trigonal ordered Mg0.5Zn0.5O (P-3m1), uniaxially strained by -0.5% along [0001] | DD-r2SCANH | calculated smallest direct gap 4.872 eV [lab value: Mg0.5Zn0.5O (alloy, P63mc): band gap 4.5 eV (film)]
NaLiZrSe3 (C2/m) | DD-RSH-CAM | calculated smallest direct gap 2.468 eV
trigonal AlBP2 (P3m1), constrained to the GaBP2 lattice | HSE06 hybrid DFT | calculated smallest direct gap 1.644 eV
orthorhombic Sr2HfSe4 (Pbam) | DFT (PBEsol) | calculated smallest direct gap 0.870 eV